Computed values

1. tetragonal YNbO$_4$ (space group I4$_1$md, no. 109): PET-OMat-S (machine-learned potential) volume per atom 13.6 Å3/atom [lab value: YNbO4 (C2/c): volume 12.22 Å³/atom (diffraction)]
2. HfS$_2$, 2D form: r2SCAN ionization potential (IP) 6.73 eV
3. tetragonal TiO$_2$ (space group P4$_2$/mnm, no. 136), at the lattice parameters of SnO$_2$: r2SCAN elastic stiffness coefficient c$_{33}$ 266.4 GPa, elastic stiffness coefficient c$_{44}$ 93.71 GPa, polycrystalline Poisson's ratio ν (Hill average) 0.181, polycrystalline longitudinal sound velocity 7.732 km/s, speed of sound (shear waves, polycrystal) 4.825 km/s, Debye temperature derived from elastic moduli 688.5 K [lab value: unstrained TiO2 (rutile, P42/mnm): C33 484 GPa (single crystal, 293 K), C44 124.43 GPa (single crystal, 298 K), Poisson's ratio 0.278, longitudinal speed of sound 9.21 km/s, transverse speed of sound 5.14 km/s (polycrystal), Debye temperature 752 K (350 to 700 K, calorimetric, average from high-temperature heat capacity, heat capacity Debye fit)]
4. Mg6CdZnSe8 (space group Cmmm), +0.5% biaxial strain in the (100) plane: HSE06@PBE calculated direct band gap 1.059 eV
5. W4SeTe7 (space group Pm): LDA (remark: doubtful) directional harmonic mean hole mass ⟨1/m$_h$*⟩⁻¹ 1.314 m0
6. 3C-SiC (space group F-43m, no. 216), -2% (111) biaxial strain: CHGNet 0.3.0 (machine-learned potential) volume per atom 10.2 Å3/atom [lab value: unstrained SiC (F-43m): volume 10.35 Å³/atom (diffraction)]
7. hexagonal TaInSe$_2$ (space group P-6m2, no. 187), shear strain of +4.5% between the [0001] and [1-100] directions: MACE-MPA-0 (machine-learned potential) elastic strain energy 1.525 meV/atom, shear stress 0.438 GPa
8. In2GaAlAs4 (space group R3m), -1.5% uniaxial strain along [0001]: SevenNet-0 (machine-learned potential) volume per atom 26.4 Å3/atom
9. rhombohedral HfZr$_2$Ti$_2$N$_5$ (space group R3m, no. 160), +1.5% (0001) biaxial strain, out-of-plane dimension fixed: vdW-DF-cx density of states within about 0.2 eV of the Fermi energy 0.394 states/eV per atom
10. hexagonal BeHfSi (space group P6$_3$/mmc, no. 194): WC volume per atom 13.9 Å3/atom
11. cubic perovskite PbMoO3 (space group Pm-3m), at 6 GPa: PBEsol density of states within about 0.2 eV of the Fermi energy 0.385 states/eV per atom
12. corundum-type Rh$_2$O$_3$, +1% (10-10) biaxial strain: revTPSS directional harmonic mean hole mass ⟨1/m$_h$*⟩⁻¹ 2.680 m0